First-principles data

| Formula | Space group | System | Functional | Remark | Result | observed |
|---|---|---|---|---|---|---|
| Ca3GeO | R-3m | - | HSE06 | - | calculated least direct gap 1.23 eV; calculated band gap with spin-orbit coupling 1.19 eV; density 3.26 g/cm³; energy above competing phases 29 meV/atom | Ca3GeO (Imma): optical gap = 0.8 eV (from a Tauc plot for a direct gap, at room temperature, by diffuse reflectance, on a pressed powder), band gap = 0.8 eV (powder, diffuse reflectance) |
| trisilicon tetranitride (Si$_3$N$_4$) | C2/m | - | r2SCAN | - | volume 12.0 Å³/atom | Si3N4 (P63/m): volume = 10.39 Å³/atom (200 K, diffraction) |
| In$_3$Te$_4$ | R$\bar{3}$m | - | r²SCAN+rVV10 | - | magnetic moment 0.00 μB/atom | - |
| LiGaGe$_2$N$_4$ | I$\bar{4}$ | aluminum substituting for germanium | the study of a defect (r²SCAN, against HSE06's band edges, with one trapped carrier's self-interaction removed) | - | dopant's formation energy in mid-gap 1.14 eV | - |
| TaNb2C2 | R-3m | - | r2SCAN | - | density 10.07 g/cm³; energy above competing phases 31 meV/atom; cohesive energy 7.86 eV/atom; states at Fermi level 0.32 per eV per atom | - |
| hafnium metal (Hf) | P4$_1$32 | - | r2SCAN | - | volume 22.5 Å³/atom | Hf (P63/mmc): volume = 22.35 Å³/atom (diffraction) |
| Rb$_5$Li$_4$CuMg$_2$Zn$_3$TeS$_9$ | Imm2 | - | r²SCAN+rVV10 | - | formation energy -1.31 eV/atom | - |
| In$_2$SbSe$_2$ | C2/m | - | r²SCAN+rVV10 | - | magnetic moment 0.00 μB/atom | - |
| NaLi$_2$TaO$_4$ | C2/c | - | G0W0 with spin-orbit coupling | - | calculated band gap 7.31 eV | - |
| Fe2TiAl | Fm-3m | (100) surface | RPBE | on the Fe side of (100), next to Fe and Ti | barrier to splitting adsorbed N2 in RPBE 0.94 eV; transition-state energy for splitting N2 in RPBE -0.22 eV | - |
| Tl$_2$Cd$_{13}$Te$_{16}$ | P$\bar{4}$m2 | - | r²SCAN+rVV10 | - | formation energy -0.45 eV/atom | - |
| gallium antimonate (GaSbO$_4$) | P2$_1$/c | - | r2SCAN | - | calculated least direct gap 1.98 eV | - |
| SrNdScGeO$_6$ | Pc | - | r2SCAN | - | density 6.16 g/cm³; energy above competing phases 18 meV/atom | - |
| SrIrZn | Cmcm | - | r2SCAN | - | magnetic moment 0.00 μB/atom | - |
| Rh$_2$FeGa(331) slab | Fm$\bar{3}$m | - | r2SCAN | - | surface energy 2.06 J/m2 | - |
| V$_{16}$Cd$_8$C$_{11}$ | R$\bar{3}$m | - | r2SCAN | - | density 7.09 g/cm³; energy above competing phases 35 meV/atom; cohesive energy 5.21 eV/atom; states at Fermi level 0.45 per eV per atom | - |
| Hf$_4$Sn$_2$N$_3$ | C2/m | - | r2SCAN | - | volume 15.6 Å³/atom | - |
| FeCo$_4$Al$_3$ | Im$\bar{3}$m | double counting: fixed, kelvin: 600 | r²SCAN+DMFT at 600 K with a fixed double counting, paramagnetic | - | paramagnet's gap by DMFT 0.0 eV; paramagnet's largest lasting local moment along one axis by DMFT 2.40 μB; largest instantaneous local moment along one axis by DMFT 2.65 μB | - |
| La6Y13Pt45 | R3m | - | r2SCAN | - | magnetic moment 0.00 μB/atom | - |
| CsCuHfSe$_3$ | Cmcm | - | HSE06 | - | calculated band gap 1.14 eV | band gap = 1.2 eV (powder, diffuse reflectance) |
| BeGaAsTe(010) slab | P222$_1$ | - | r²SCAN+rVV10 | - | surface energy 0.87 J/m2 | - |
| Pd$_{13}$Be$_{11}$Ga$_2$(010) slab | Cmmm | - | learned potential, on a structure that it relaxed and DFT didn't | - | adsorption energy of C by a learned potential, on a structure that it relaxed and DFT didn't 4.61 eV; adsorption energy of CH3 by a learned potential, on a structure that it relaxed and DFT didn't 0.73 eV; adsorption energy of C less that of CH3 by a learned potential, on a structure that it relaxed and DFT didn't 3.88 eV | - |
| Zr$_{32}$BC$_{24}$N$_7$ | Pmmm | - | r2SCAN | - | magnetic moment 0.00 μB/atom | - |
| KThAsSe | R3m | - | r2SCAN | - | magnetic moment 0.00 μB/atom | - |